Computed values

crystal; symmetry; experiment; method; remark; volume [Å³ per atom]
AlInO₃; C2/m, monoclinic; -; DFT (PBE); -; 12.2
W₂Mo₂Te₃SSe₄; Pm, monoclinic; -; r2SCAN+D3(BJ); -; 22.0
body-centered cubic K; -; volume 72.23 Å³/atom (78 K, diffraction); DFT (PBEsol); doubtful; 70.8
Ru; Cmcm; Ru (P63/mmc): volume 13.57 Å³/atom (diffraction); SevenNet-0 (machine-learned potential); -; 13.9
RbNaBeF₄; P6₃, hexagonal; -; MS2; -; 16.3
InGaAl₆As₈; P1, triclinic; -; GFN1-xTB (tight binding); -; 22.3
ordered Hf₀.₅Zr₀.₅O₂; Cmmm, orthorhombic; -; SevenNet-0 (machine-learned potential); -; 13.0
ordered Sn₀.₅Si₀.₂₅Ge₀.₂₅; Imm2, orthorhombic; -; GFN1-xTB (tight binding); -; 27.8
ordered Al₀.₇₅In₀.₂₅Sb; P4̄3m, cubic; -; PBE+D3; -; 31.3
InGaSSe; R3m, rhombohedral; -; DFT-LDA; -; 24.0
Mg₂CdIn₂SiO₈; Cm, monoclinic; -; SevenNet-0 (machine-learned potential); -; 12.4
Na₂Ag₃Cl₅; C2/m, monoclinic; -; DFT (PBEsol); -; 20.8
SnC₃Si₈; Cm, monoclinic; -; r2SCAN meta-GGA; -; 16.9
MgZnSc₃AlO₈; R3m, rhombohedral; -; SevenNet-l3i5 (machine-learned potential); -; 11.6
Ga₆AlInN₈; Pm, monoclinic; -; DFT (PBE); -; 12.1
NbW₃Ti₂C₆; C2/m, monoclinic; -; DFT (PBEsol); -; 10.2
GaAlNAs; P3m1, trigonal; -; PET-OMAD-S (machine-learned potential); -; 16.5
Ga₂AlAsSb₂; Imm2, orthorhombic; -; revPBE; -; 28.9
Cu₃AgI₄; P4̄3m, cubic; -; DFT (PBEsol); -; 27.9
TiN; -; volume 9.49 Å³/atom (diffraction); DFT (PBEsol); -; 9.3
ZrSeTe; P3m1, trigonal; -; DFT-LDA; -; 26.3
ordered BeBr₀.₅Cl₁.₅; Cm, monoclinic; -; r2SCAN+D3(BJ); -; 23.0
MgAl₂; P3̄m1, trigonal; -; DFT (PBEsol); -; 18.1
ScAlN2; Pna21; -; r2SCAN meta-GGA; -; 12.1
Mn₃Ge; P6₃/mmc, hexagonal; -; DFT (PBE); -; 12.0
AgCu₂Sn; Pmn2₁, orthorhombic; -; DFT (PBEsol); -; 15.3
TiNiGe; Pnma, orthorhombic; -; DFT (PBEsol); -; 13.5
ZrWGe₂Si₂; Amm2, orthorhombic; -; DFT (PBE); -; 15.9
CSiO4; P321; -; SevenNet-l3i5 (machine-learned potential); -; 11.4
Rb₄CaCd₃Cl₁₂; Im3̄m, cubic; -; DFT-LDA; -; 26.9
W2Mo; C2/m; -; EAM (force field); -; 15.9
Mg₄Cd₂P₂I₅Cl; I4/mmm, tetragonal; -; PET-OMat-S (machine-learned potential); -; 27.9